First-principles data

DFT-r2SCAN gives Eu2Ir2GeC in Immm a volume per atom of 20.7 Å³ per atom.
DFT-r2SCAN predicts that ThC2O6 in No. 15 has a volume per atom of 11.8 Å³ per atom.
DFT-r2SCAN predicts that La3Pd2Al9 in Immm has a volume per atom of 20.4 Å³ per atom.
DFT-r2SCAN gives Pt2Mo-type Ni2Mo a volume per atom of 12.0 Å³ per atom.
DFT-r2SCAN predicts that the Y-Rh-Ga compound YRhGa4 in No. 51 has a volume per atom of 17.7 Å³ per atom.
DFT-r2SCAN gives the Y-Mg-Al compound YMgAl3 in No. 63 a volume per atom of 20.6 Å³ per atom.
DFT-r2SCAN gives the Mg-In-Bi compound Mg2In3Bi in No. 2 a volume per atom of 26.1 Å³ per atom.
DFT-r2SCAN gives the thallium erbium fluoride Tl2ErF5 in No. 71 a volume per atom of 20.0 Å³ per atom.
r2SCAN+rVV10 gives Cs4B2S5 in No. 8 a volume per atom of 33.6 Å³ per atom.
DFT-r2SCAN gives the Hf-Mn-Co compound Hf2MnCo3 in No. 166 a volume per atom of 14.1 Å³ per atom.
r2SCAN+rVV10 predicts that the cesium neodymium promethium selenide Cs4NdPm3Se8 in No. 166 has a volume per atom of 33.8 Å³ per atom.
DFT-r2SCAN gives irarsite (IrAsS) in No. 198 a volume per atom of 16.4 Å³ per atom.
DFT-r2SCAN gives the barium gallium silicide Ba3Ga2Si3 in No. 63 a volume per atom of 27.7 Å³ per atom.
r2SCAN+U gives the barium iron iridium oxide Ba3Fe2IrO9 in No. 164 a volume per atom of 13.2 Å³ per atom.
r2SCAN+rVV10 predicts that Ta2CSe2 in No. 166 has a volume per atom of 17.4 Å³ per atom.
DFT-r2SCAN predicts that the rubidium thallium iridium fluoride RbTlIrF6 in No. 163 has a volume per atom of 17.8 Å³ per atom.
DFT-r2SCAN predicts that the In-Ga-Sn compound In3Ga2Sn3 in No. 2 has a volume per atom of 25.7 Å³ per atom.
DFT-r2SCAN predicts that the Ba-Pd-Al compound BaPd2Al9 in No. 191 has a volume per atom of 19.4 Å³ per atom.
DFT-r2SCAN predicts that the rhodium silicide RhSi4 in No. 152 has a volume per atom of 15.2 Å³ per atom.
DFT-r2SCAN gives CdSO3-II in No. 14 a volume per atom of 14.9 Å³ per atom.
DFT-r2SCAN predicts that the rubidium lutetium copper sulfide RbLuCuS3 in No. 63 has a volume per atom of 24.2 Å³ per atom.
DFT-r2SCAN gives NaCN phase III a volume per atom of 15.7 Å³ per atom.
DFT-r2SCAN predicts that the Fe-Ir-Pd compound FeIrPd in No. 129 has a volume per atom of 13.9 Å³ per atom.
r2SCAN+rVV10 predicts that the calcium silver telluride CaAg3Te3 in No. 148 has a volume per atom of 27.4 Å³ per atom.
r2SCAN+rVV10 gives the barium yttrium copper telluride BaYCuTe3 in No. 11 a volume per atom of 32.3 Å³ per atom. Experiment gives BaYCuTe3 (Cmcm) a volume of 30.44 Å³/atom (diffraction).
r2SCAN+U gives the strontium actinium vanadium oxide Sr3AcV2O8 in No. 5 a volume per atom of 13.6 Å³ per atom.
r2SCAN+rVV10 gives TlGeVTe3 in No. 11 a volume per atom of 29.3 Å³ per atom.
DFT-r2SCAN predicts that TiNi2 in I4/mmm has a volume per atom of 12.2 Å³ per atom.
DFT-r2SCAN gives the Mn-Co-Pd compound Mn2CoPd in No. 123 a volume per atom of 13.4 Å³ per atom.
DFT-r2SCAN gives the Ta-Ru-Zn compound TaRuZn in No. 63 a volume per atom of 15.4 Å³ per atom.
r2SCAN+rVV10 gives Tl3BSe2S in No. 11 a volume per atom of 26.4 Å³ per atom.
DFT-r2SCAN predicts that the yttrium ruthenium copper carbide Y2RuCuC in No. 123 has a volume per atom of 18.7 Å³ per atom.